compound & symmetry & system & experimental value & method & remark & result \\
\hline
corundum-type gallium(III) oxide & - & - & Ga2O3 (C2/m): formation enthalpy -1091 kJ/mol & GGA-PBE & doubtful: it includes the strain energy of another functional's geometry & formation energy from the elements -1.75 eV atom⁻¹ \\
TaSi3CGe3 & Cm & - & - & PET-MAD-S 1.6 (machine-learned potential) & - & G$_{VRH}$ 25.43 GPa; Hill Young's modulus E$_{H}$ 70.01 GPa \\
B20 manganese monosilicide & P2$_{1}$3 & +3% biaxial strain parallel to (111) & unstrained MnSi (cubic B20, P213): ordered moment 0.4 μB (for Mn, helimagnetic ordered state) & rSCAN & - & density of electronic states g(E) within roughly 0.2 eV on either side of the Fermi level 0.313 states/eV per atom; spin polarization around the Fermi energy -47.61 %; maximum spin magnetic moment on a single atom 2.366 μB \\
In2BAlN4 & I-4 & -1% biaxial strain in the (001) plane & - & PET-MAD-S 1.6 (machine-learned potential) & - & E$_{strain}$ 1.772 meV atom⁻¹; average in-plane stress (tensile positive) -2.593 GPa \\
PdCd$_{7}$ & Pmm2 & - & - & GGA-PBE & - & V/N 20.6 Å3/atom \\
Sr$_{2}$ZrTiO$_{6}$ & I4/m & - & - & LDA & doubtful: it includes the strain energy of another functional's geometry & formation energy from the elements -3.59 eV atom⁻¹ \\
aluminum nitride (AlN) & - & - & C33 395 GPa (wurtzite), C44 118 GPa & r²SCAN & - & C$_{33}$ 391.4 GPa; C$_{44}$ 124.3 GPa \\
Ir$_{2}$RhCoAl$_{4}$ & P4/mmm & - & - & RPBE & doubtful: it includes the strain energy of another functional's geometry & formation energy from the elements -0.89 eV atom⁻¹ \\
PbSnO2 & P4mm & - & - & rev-vdW-DF2 & - & lattice constant a 3.921 angstrom; unit-cell parameter c 4.938 angstrom; ρ$_{calc}$ 7.830 g/cm3; mean nearest-neighbour (NN) spacing 2.259 angstrom \\
Sc$_{2}$Fe$_{4}$Nb$_{2}$Si$_{7}$ & I4/mmm & - & - & GGA-PBE & - & maximum spin magnetic moment on a single atom 0.930 μB \\
Y$_{2}$AlN$_{3}$ & C2/m & - & - & r²SCAN & - & formation energy from the elements -1.48 eV atom⁻¹ \\
Ta$_{3}$Nb$_{2}$N$_{5}$ & Amm2 & - & - & rSCAN & doubtful: it includes the strain energy of another functional's geometry & formation energy from the elements -1.39 eV atom⁻¹ \\
Sr2ZrRuO6 & I4/m & +2% uniaxial strain along [001] & - & GGA-PBE & - & lattice constant a 5.674 angstrom; unit-cell parameter c 8.330 angstrom; ρ$_{calc}$ 5.740 g/cm3; mean nearest-neighbour (NN) spacing 2.145 angstrom; distance from strontium to the closest atom in its first coordination shell 2.662 angstrom; largest Sr–ligand distance in the first coordination shell 3.144 angstrom \\
β-silicon nitride & P6$_{3}$/m & - & bulk modulus 270 GPa (equation of state) & PET-MAD-S 1.6 (machine-learned potential) & - & compression modulus 237 GPa \\
MgZnS2 & P-4m2 & - & - & GGA-PBEsol & - & V/N 20.9 Å3/atom \\
Cu$_{2}$AlGaS$_{4}$ & I$\bar{4}$ & -1% biaxial strain parallel to (001) & - & GGA-PBE & without LO-TO splitting & ω$_{max}$(Γ) 422 1/cm \\